DFT results

With PBE+D3(BJ), we obtain for ZnNSe3 (space group C2/m) (at 3 GPa) a cell volume per atom of 18.2 Å3/atom.
With MACE-MPA-0 (machine-learned potential), we obtain for Bi2YO4Br (space group P4/mmm) a cell volume per atom of 17.9 Å3/atom. Measurements on it find a volume of 17.10 Å³/atom (diffraction).
With PW91, we obtain for PtCo (space group Pm-3m) a cell volume per atom of 13.7 Å3/atom. Experiment gives PtCo (P4/mmm) a volume of 13.34 Å³/atom (diffraction).
Calculations on Zr2BiLiO6 (space group P4/mmm) with DFT-PBE yield a cell volume per atom of 14.1 Å3/atom.
With PET-OMat-S (machine-learned potential), we obtain for Ti4ScHf3Si8 (space group Pm) (under biaxial strain of +1.6% in the (001) plane) a cell volume per atom of 16.6 Å3/atom.
With RPBE, we obtain for TlBiSe2 (space group R-3m) a cell volume per atom of 33.1 Å3/atom.
Calculations on rock-salt PbTe (space group Fm-3m) (-1.5% biaxial strain in the (110) plane) with GFN1-xTB (tight binding) yield a cell volume per atom of 29.6 Å3/atom. In experiments on unstrained PbTe (Fm-3m), the volume is 33.61 Å³/atom (298 K, diffraction).
Calculations on ordered Mg0.5Zn0.5O (space group C2/m) (10 GPa) with r²SCAN+D3(BJ)-ATM yield a cell volume per atom of 9.0 Å3/atom.
Calculations on strontium carbide-II (-2% axial strain in the [001] direction) with DFT-PBE yield a cell volume per atom of 19.5 Å3/atom. When unstrained SrC2 (C2/c) is measured, the volume is 19.25 Å³/atom (diffraction).
Calculations on Pd2EuGe2 (space group P4/nmm) (8 GPa) with CHGNet 0.3.0 (machine-learned potential) yield a cell volume per atom of 18.3 Å3/atom.
With DFT-PBEsol, we obtain for NiPtFeMn (space group P4mm) (under biaxial strain of -1.6% in the (110) plane) a cell volume per atom of 12.4 Å3/atom.
Calculations on elpasolite cesium sodium indium chloride (under biaxial strain of -0.8% in the (001) plane) with PET-OMAD-S+D3(BJ) (machine-learned potential) yield a cell volume per atom of 27.2 Å3/atom.
With PET-MAD-S 1.6 (machine-learned potential), we obtain for Cs4ClBr3 (space group Cmmm) (-0.5% biaxial strain in the (001) plane) a cell volume per atom of 38.8 Å3/atom.
With DFT-PBEsol, we obtain for Hf3W3Si2C4 (space group P3m1) a cell volume per atom of 12.9 Å3/atom.
With DFT-PBE, we obtain for galena (lead sulfide) a cell volume per atom of 27.1 Å3/atom. As measured, it has a volume of 26.06 Å³/atom (250 K, diffraction).
Calculations on GaIn6SbAs6 (space group R3m) (0.5 GPa) with WC yield a cell volume per atom of 28.5 Å3/atom.
Calculations on FeHfSe (space group F-43m) with PET-OMAD-S (machine-learned potential) yield a cell volume per atom of 15.9 Å3/atom.
With DFT-PBEsol, we obtain for rutile SnO2 (space group P42/mnm) (-3% uniaxial strain along [001]) a cell volume per atom of 12.1 Å3/atom. Experiment gives unstrained SnO2 (P42/mnm) a volume of 11.91 Å³/atom (diffraction).
Calculations on SnGe2N4 (space group P2_1/m) with DFT-PBEsol yield a cell volume per atom of 13.7 Å3/atom.
Calculations on ordered W0.75Mo0.25O3 (space group Pmm2) (under biaxial strain of -2.4% in the (001) plane) with MACE-MPA-0 (machine-learned potential) yield a cell volume per atom of 14.1 Å3/atom.
With PET-OMAD-S (machine-learned potential), we obtain for zinc-blende GaN (space group F-43m) (+1% biaxial strain in the (110) plane) a cell volume per atom of 11.5 Å3/atom. Measurements on unstrained GaN (P63mc) find a volume of 11.52 Å³/atom (diffraction).
Calculations on bismoclite (bismuth oxychloride) (4 GPa) with PBE+D3(BJ) yield a cell volume per atom of 17.6 Å3/atom. In the lab, BiOCl (P4/nmm) at ambient pressure shows a volume of 18.49 Å³/atom (293 K, diffraction).
With MACE-MPA-0 (machine-learned potential), we obtain for Ni3CoGeSi3 (space group Pm) a cell volume per atom of 12.3 Å3/atom.
Calculations on GeBiSbSe4 (space group I-4m2) with DFT-PBEsol yield a cell volume per atom of 26.0 Å3/atom.
Calculations on Ag3Al5 (space group Amm2) with EAM (force field) yield a cell volume per atom of 16.7 Å3/atom.
With PET-OMat-S (machine-learned potential), we obtain for ordered In0.75Al0.25N (space group Pm) (under biaxial strain of -1.5% in the (100) plane) a cell volume per atom of 14.3 Å3/atom.
With MACE-MPA-0 (machine-learned potential), we obtain for Ni4LaCsAs4 (space group C2/m) a cell volume per atom of 19.8 Å3/atom.
With PET-OMat-S (machine-learned potential), we obtain for half-Heusler lithium zinc phosphide (+0.5% axial strain in the [001] direction) a cell volume per atom of 15.9 Å3/atom. In the lab, unstrained LiZnP (F-43m) shows a volume of 16.08 Å³/atom (diffraction).
With DFT-r2SCAN, we obtain for In3P2As (space group Cm) (Cm atomic arrangement with 50% mixed pairs) a cell volume per atom of 26.6 Å3/atom.
With rev-vdW-DF2, we obtain for ordered GeTe0.5Se0.5 (space group Pmc2_1) a cell volume per atom of 25.9 Å3/atom.
With DFT-PBEsol, we obtain for ordered Hf0.25Zr0.75S2 (space group R-3m) a cell volume per atom of 18.4 Å3/atom.
Calculations on Ni3IrSi4 (space group Pm) (under biaxial strain of +1.5% in the (010) plane) with DFT-PBEsol yield a cell volume per atom of 12.6 Å3/atom.